Computed values

PBEsol+D3(BJ) run on Au2In2Se3S (Pm) (remark: doubtful: it relaxed to a cell whose proportions differ from the given one's by over 8%) finished: atomic volume = 23.6 Å3/atom
PET-MAD-S 1.6 (machine-learned potential) run on Pb4CdTeSe4 (I4/m) finished: atomic volume = 29.4 Å3/atom
MACE-MPA-0 (machine-learned potential) run on ReO3-type ZrCaF6 finished: atomic volume = 20.2 Å3/atom
MS0 run on Nb-Ru compound Nb3Ru (Immm) finished: atomic volume = 16.6 Å3/atom
PET-OMAD-S (machine-learned potential) run on La4SbAs3 (Pm-3m) finished: atomic volume = 30.5 Å3/atom
HSE06 run on Mg-Pt-Au compound Mg3Pt2Au (P4/mmm) finished: atomic volume = 16.2 Å3/atom
PET-OMAD-S (machine-learned potential) run on Ti-W-Al compound Ti3WAl4 (C2/m) finished: atomic volume = 15.4 Å3/atom
MACE-MPA-0 (machine-learned potential) run on Mo-Ir compound MoIr3 (Pm-3m) finished: atomic volume = 14.6 Å3/atom; vs observed: MoIr3 (P63/mmc): volume = 14.29 Å³/atom (diffraction)
MS-PBEl run on Pd-Au compound PdAu (C2/m) finished: atomic volume = 15.8 Å3/atom
HISS run on Ag2HgSnSe4 (silver mercury tin selenide) (I-42m) finished: atomic volume = 27.9 Å3/atom; vs observed: Ag2HgSnSe4 (Pmn21): volume = 27.13 Å³/atom (diffraction)
HSE12s run on In-Sn compound In5Sn (C2/m) finished: atomic volume = 26.8 Å3/atom
PET-OMAD-S (machine-learned potential) run on Cd-Ag-Sn compound Cd2AgSn (F-43m) finished: atomic volume = 21.2 Å3/atom
PET-MAD-S 1.6 (machine-learned potential) run on Ti-Mo compound TiMo2 (P4/nmm) finished: atomic volume = 16.1 Å3/atom
SOGGA run on Hf-Ru-Pt compound Hf3Ru2Pt (P4/mmm) finished: atomic volume = 16.8 Å3/atom
MS-B86bl run on Ta2MoSi6 (C222) finished: atomic volume = 14.1 Å3/atom
PET-MAD-S 1.6 (machine-learned potential) run on FrAgF5 (francium silver fluoride) (C2/m) finished: atomic volume = 18.4 Å3/atom
r²SCAN run on Ti-Ta-Mn-Ru compound TiTaMnRu (Cmm2) finished: atomic volume = 14.3 Å3/atom
PET-OMAD-S (machine-learned potential) run on HfZrO4 (hafnium zirconium oxide) (Cmmm), at 12 GPa finished: atomic volume = 11.9 Å3/atom
PBEsol run on TaNbS2 (tantalum niobium sulfide) (P-31m) finished: atomic volume = 15.0 Å3/atom
PBEsol run on Cs2PuCl6 (cesium plutonium chloride) (P-3m1) finished: atomic volume = 31.5 Å3/atom; vs observed: volume = 32.26 Å³/atom (diffraction)
r2SCAN+D4 run on Cu2AuPS4 (I-42m) finished: atomic volume = 18.0 Å3/atom
SevenNet-l3i5 (machine-learned potential) run on marcasite-type RuN2 finished: atomic volume = 9.2 Å3/atom
HSE06 run on V-Ta-Ir compound V2TaIr (P42/mmc) finished: atomic volume = 14.6 Å3/atom
SOGGA run on W-Rh-Cu compound WRhCu4 (F-43m) finished: atomic volume = 12.1 Å3/atom
PBEsol run on Mg2GeSiAs4 (I-42m) finished: atomic volume = 23.9 Å3/atom
r²SCAN run on LaC3O6H3 (R3m) finished: atomic volume = 10.7 Å3/atom
BEEF-vdW run on Zn2Cd2Se3Te (C2) finished: atomic volume = 28.6 Å3/atom
r2SCAN+rVV10 run on Mg3VO4 (P2/c) finished: atomic volume = 9.4 Å3/atom
PET-OMat-S (machine-learned potential) run on Al2InP3 (aluminum indium phosphide) (P6322) finished: atomic volume = 18.1 Å3/atom
HSE06 run on Al2B3As3Sb2 (Imm2), at 4 GPa finished: atomic volume = 18.3 Å3/atom
SCAN+rVV10 run on TiHfN2O (I4mm) finished: atomic volume = 15.5 Å3/atom
r²SCAN run on NbP (niobium phosphide) (R3m) finished: atomic volume = 16.2 Å3/atom